Calculated properties

* AlIn3P2Sb2 (No. 8): HSE06 volume 28.5 Å³ per atom
* AlAsGa3P2Sb (No. 25): PBEsol+D3(BJ)-ATM+SOC formation energy -0.26 eV per atom
* Rb2KNaPt2C4 (Cm): mBEEF (remark: doubtful: the cell isn't fully relaxed) mean electron effective mass 0.26 electron masses
* LuSbI6 (C2): RS-DDH computed smallest direct gap 3.603 eV
* CaCo2PbSi (No. 107): MACE-MPA-0 (machine-learned potential) elastic constant C44 43.34 GPa, Poisson's ratio (Hill average) 0.264, longitudinal speed of sound in a polycrystal 3.867 km/s, transverse speed of sound in a polycrystal 2.191 km/s, elastic Debye temperature 275.7 K
* S6Sb3Sc (No. 148): SOGGA volume 24.5 Å³ per atom
* AsC2SiTi4 (No. 187): GGA-PBEsol bulk modulus 178 GPa
* Pd2AuCu (P4/mmm): HSE06 computed band gap 0.00 eV
* GaKSe2 (No. 15), (001) in-plane biaxial strain of +0.8%: GGA-PBEsol lowest optical phonon at the zone centre (negative if imaginary) 25.66 cm⁻¹, mean electronic relative permittivity 4.785, long-wavelength refractive index (mean over directions) 2.187
* ZrTiMo (P3m1): HSE06 lowest optical phonon at the zone centre (negative if imaginary) 162.6 cm⁻¹
* CrB-type yttrium monosilicide (No. 63), ε = +1.6% along [100], all other strain components zero: r²SCAN computed band gap 0.00 eV [observed: unstrained YSi (Cmcm): band gap = 0 eV (metallic, no gap)]
* CaGaLaMg (No. 216): GGA-PBEsol formation energy -0.32 eV per atom
* Ba4SeTe3 (Cmmm), -0.8% biaxial strain in the (001) plane: r²SCAN lattice constant a 9.773 Å, lattice constant b 13.81 Å, lattice constant c 4.949 Å, density 5.026 g/cm³, mean distance to the nearest neighbour 3.425 Å, shortest distance from Te to its first shell of neighbours 3.454 Å
* Al5Nb3 (No. 47): TPSS density of states within about 0.2 eV of the Fermi level 0.545 states/eV per atom
* CoIn2Pd (No. 225): HSE06 density of states within about 0.2 eV of the Fermi level 0.211 states/eV per atom, spin polarisation near the Fermi level -10.54 %, largest spin moment on one atom 1.914 μB
* wurtzite InP (P63mc): AM05 computed smallest direct gap 0.700 eV [observed: InP (P63mc): band gap = 1.42 eV (nanostructure, 300 K, photoluminescence)]
* Mg4SiGeO8 (F-43m): rigid-ion Morse (force field) shear modulus (Hill average) 89.30 GPa, Young's modulus (Hill average) 228.8 GPa, highest zone-centre vibration of the computed cell 895.5 cm⁻¹, energy of mixing from Mg2SiO4 and Mg2GeO4 in the Fd-3m structure 4.809 meV/atom, Poisson's ratio (Hill average) 0.281, longitudinal speed of sound in a polycrystal 8.729 km/s
* F2HIn (No. 12): GGA-PBEsol density 3.431 g/cm³, mean distance to the nearest neighbour 1.547 Å, mean distance from In to its 6 nearest neighbours 2.747 Å
* BiK3O9Ta2 (No. 164), (0001) in-plane biaxial strain of +1.5%: r²SCAN (remark: without LO-TO splitting) highest zone-center phonon frequency 856 cm⁻¹
* MnRhTe (No. 216): GGA-PBEsol net magnetic moment 1.33 μB per atom
* CaCs2Se4Th (No. 10): r²SCAN mean electron effective mass 0.64 electron masses
* NiPd2Sn (No. 123): r²SCAN density 10.80 g/cm³, mean distance to the nearest neighbour 2.767 Å, mean distance from Pd to its 12 nearest neighbours 2.769 Å, mean distance from Ni to its 12 nearest neighbours 2.769 Å
* AgCd2InS4 (No. 121): PET-OMat-S (machine-learned potential) (remark: without LO-TO splitting) highest zone-center phonon frequency 293 cm⁻¹
* Pt2SSe2Te (P3m1): HSE06 computed band gap 0.00 eV
* Al2MnS2Se2 (No. 1): r²SCAN (remark: without LO-TO splitting) highest zone-center phonon frequency 427 cm⁻¹
* MgO6SiY2 (No. 148): PBE0 bulk modulus 177 GPa
* Ge4Ta3V4W (No. 107): r²SCAN (remark: doubtful: the cell and its end members may not have kept one structure) energy of mixing from TaVGe and WVGe in the P4/nmm structure 0.913 meV/atom
* AuCa2CuSn2Zn4 (No. 38): GGA-PBEsol density 6.896 g/cm³, mean distance to the nearest neighbour 2.642 Å, lattice constant a 5.997 Å, lattice constant b 5.957 Å, lattice constant c 11.32 Å, mean distance from Au to its 5 nearest neighbours 2.626 Å
* delafossite CoO2Pd, (0001) in-plane biaxial strain of +1.2%: PET-MAD-S 1.6 (machine-learned potential) volume 10.4 Å³ per atom
* Cs3RbAu2HCl (Pm): MS2 (remark: doubtful: it includes the strain energy of another functional's geometry) formation energy -0.59 eV per atom
* Cl6CsPbTl (No. 149), under biaxial strain of +2% in the (11-20) plane, other dimensions fixed: mBEEF energy relative to the unstrained cell 1.783 meV/atom, mean in-plane stress, positive in tension 0.520 GPa
* Be2HgTe4Zn (No. 25): GGA-PBEsol mean electron effective mass 0.27 electron masses